DFT results

Formula; Symmetry; Case; experimental value; Theory; Volume [Å³/atom]
NaLu5Ti2O12; P-1; -; -; r2SCANh; 11.7
KDy(CO3)2; C2/c; -; -; PBE0; 13.2
Rb2Cr3F9; P1; -; -; r2SCAN+U; 14.8
LuZnScTe4; C2/m; -; -; r2SCAN+rVV10; 30.4
La6WO12; R-3; -; -; DFT (PBE); 16.2
UMoC2; Pnma; -; volume 12.54 Å³/atom (diffraction); DFT (PBE); 12.5
MgSi(PO4)2; C2; spin polarization neglected; -; r2SCAN meta-GGA; 14.0
Fe2HfN3; R3m; -; -; r2SCAN meta-GGA; 11.6